O incorporated on the N sublattice (O(N)) (next to 6 Sc) in AlSc6N7 (R-3) (1 in every 14 substituted) was studied in HSE06, where its calculated widest gap near the Fermi level equals 1.299 eV and its calculated gap between filled and empty levels equals 0.000 eV. The (100) surface of Li2BaGeO4 (I-42m) (10.8 Å film) was studied in rigid-ion Morse (force field), where its surface energy equals 0.87 J/m². A (010) slab of Zn3Ni7 (C2/m) (3.6 Å thick) was studied in PBEsol, where its mean distance to the nearest neighbour equals 2.353 Å, its distance between the film's outermost nuclei equals 2.598 Å and its shortest distance between two atoms equals 2.320 Å. Within HSE06+D3(BJ), As incorporated on the S sublattice (As(S)) (site 5 of 5) in Sn4S5SeTe2 (Pm) (1 in every 10 substituted) is found to have a density of states within about 0.4 eV of the Fermi level of 0.139 states/eV per atom. Within rev-vdW-DF2, PdSr3Ba2 (Immm) is found to have a density of states within about 0.2 eV of the Fermi level of 0.914 states/eV per atom. Within WC, RbKMoCl4Br2 (C2) is found to have a density of states within about 0.4 eV of the Fermi level of 0.415 states/eV per atom, a spin polarisation near the Fermi level of 99.86 % and a largest spin moment on one atom of 1.286 μB. Within r2SCAN, a (010) slab of In2CuSe3Cl (Cm) (10.2 Å thick) is found to have an electron affinity of 4.46 eV. Within r²SCAN+SOC, a neutral Ba-site vacancy (V(Ba)) in ZrLaBa2O6 (C2/m) (30 atoms per supercell) (remark: doubtful: the cells may differ in a second way, such as a distortion that only some of them made, so their differences needn't come from the stated change) is found to have a density of states within about 0.4 eV of the Fermi level of 0.858 states/eV per atom. A neutral Ge-site vacancy (V(Ge)) in Pt7Ge (Fm-3m) (32 atoms per supercell) was studied in rev-vdW-DF2, where its density of states within about 0.4 eV of the Fermi level equals 1.052 states/eV per atom. Ga incorporated on the Ta sublattice (Ga(Ta)) in θ-tantalum(III) nitride (P-6m2) (1 in every 18 substituted) was studied in HSE06, where its substitution energy equals 4.92 eV. Within HSE06+D3(BJ), arsenious oxide (C2) is found to have a calculated band gap of 4.51 eV. Experimentally, As2O3 (monoclinic, P21/c) has a band gap of 4.0 eV. Within r²SCAN+rVV10, a (110) slab of Ru4NbTi3 (P4/mmm) (8.7 Å thick) is found to have a surface energy of 2.90 J/m². Within PBEsol, the (100) surface of TiRuAgAl (I-4m2) (5.6 Å film) is found to have a surface energy of 2.00 J/m². Within r2SCAN, a (11-20) slab of SnNb4C2S (P-6m2) (8.1 Å thick) is found to have a surface energy of 2.11 J/m². The neutral Zn self-interstitial (Zn(i)) in Sn3ZnPt4Ca2 (P-4m2) (30-atom simulation cell, with respect to the elemental phases) was studied in r2SCAN, where its formation energy equals 1.07 eV. NiMnCu4Ge2S8 (Amm2) was studied in PBEsol, where its mean distance from Ni to its 4 nearest neighbours equals 2.194 Å. Sn4AgCo2 (R-3m) was studied in LDA, where its density of states within about 0.2 eV of the Fermi level equals 0.575 states/eV per atom. Sb incorporated on the Al sublattice (Sb(Al)) in C54 Al2Ru (1 in every 16 substituted) was studied in PBEsol, where its calculated widest gap near the Fermi level equals 0.324 eV and its calculated gap between filled and empty levels equals 0.000 eV. Experimentally, undoped Al2Ru (Fddd) has a band gap of 0.3 eV (polycrystal, 95% dense, Arrhenius fit of resistivity above 500 K). Within HISS+SOC, a sheet of PbAt2 (R-3m) (1 layer) is found to have an electron affinity of 4.42 eV. A neutral Si vacancy (site 6 of 11) in Ge4Si11C (Pm) (32-atom cell) was studied in r2SCAN, where its mean outward shift of the defect site's first shell of neighbours equals 0.131 Å and its largest shift of a host atom equals 0.601 Å. Within PET-OMat-S (machine-learned potential), Ni3Pt5Fe2 (C2/m) is found to have a volume of 13.2 Å³ per atom. Within HSE06, a neutral Ti-on-Si antisite (site 8 of 8) in Zr2Ti5NiSi8 (Pm) (32-atom cell, from the pure elements) (remark: doubtful: it includes the strain energy of another functional's geometry) is found to have a formation energy of 2.79 eV. A (110) slab of AlCoRh2 (Fm-3m) (4.2 Å thick) was studied in PBEsol, where its surface energy equals 2.20 J/m². Cd incorporated on the Ag sublattice (Cd(Ag)) (13-fold site) in SnAg2 (P-62m) (1 in every 18 substituted) was studied in HSE06, where its substitution energy equals 0.13 eV.